Computed values

Compound	Symmetry	System	Method	Remark	Result	experiment
NiRuSi₄	-	film with its surfaces parallel to the (101) planes, about 13 Å thick ({111} on the underlying cubic axes), with Al for the outermost Si	PBEsol	-	mean density of states in a window of roughly ±0.2 eV centred on EF 0.425 states/eV per atom	-
CdMg₂C₃N₆	C2/m, monoclinic	-	PET-MAD-S 1.6 (machine-learned potential)	-	aggregate shear-wave velocity VS 3.356 km s⁻¹; θD^el 494.3 K	-
BiInAg₂Li₄	R3m, rhombohedral	neutral vacant Ag site (next to 1 Bi, 3 In and 10 Li), 32-atom cell, from the pure elements	r2SCAN	doubtful: it includes the strain energy of another functional's geometry	energy of formation 0.90 eV	-
AlGaSc₂N₄	Cm, monoclinic	-	PBE	-	mean electronic dielectric constant ε∞ 8.692; orientationally averaged refractive index in the long-wavelength limit 2.948	-
willemite-II Si3N4	I-43d	-	PBEsol	-	theoretical width of the largest electronic gap close to EF 3.952 eV; theoretical ε(lowest unoccupied) − ε(highest occupied) 3.952 eV	Si3N4 (amorphous): band gap = 5.0 eV (298 K)
Sn₂SiGe₃N₈	Pm, monoclinic	-	PBEsol	-	conduction-band effective mass 0.23 m_e	-
Li₅Cl₄Br	I4/mmm, tetragonal	neutral Br-on-Cl antisite (site 2 of 2), 50-atom cell, from the pure elements	PBEsol	-	energy of formation 0.49 eV	-
Al₂Na₂SiGe	P4mm, tetragonal	-	PBE	-	a-axis lattice constant 4.166 Å; unit-cell edge length c 7.399 Å	-
tetragonal calcium carbide (110) surface	-	13.5 Å film	LAK	-	electron affinity 3.28 eV	-
SnHfO₄ (100) surface	Cmmm, orthorhombic	6.8 Å film	PBEsol	-	electron affinity 5.97 eV	-
CoMoSi (110) surface	F4̄3m, cubic	9.8 Å film	PBE	-	largest single-site spin moment (m_max) 0.041 μ_B	-
RuCoAl2	P4/mmm	(110) surface, 4.1 Å film	LDA	doubtful: it includes the strain energy of another functional's geometry	surface energy per unit area 2.68 J m⁻²	-
Ni₂GeSi	-	film with its surfaces parallel to the (100) planes, about 9 Å thick, with Pt for the outermost Ge	LDA	-	average nearest-neighbor distance 2.284 Å; z_max − z_min of the atomic positions 7.631 Å; distance from a substituent to the closest unsubstituted atom of the slab 2.408 Å	-
Ru₂GeSi	P4/mmm, tetragonal	-	r2SCAN	doubtful: it includes the strain energy of another functional's geometry	formation energy per atom -0.41 eV per atom	-
NbMoTe₄	P6̄m2, hexagonal	W substituting for Mo, 1 in 4	rVV10	-	a-axis lattice constant 3.670 Å; unit-cell edge length c 14.04 Å; mean distance between the dopant and its 6 nearest neighbours 2.779 Å; per-atom volume change ΔV/V0 0.064 %	-
alpha-quartz germanium dioxide	P3₂21, trigonal	-	rigid-ion Morse (force field)	-	volume 16.6 A^3/atom	volume = 13.54 Å³/atom (298 K, diffraction)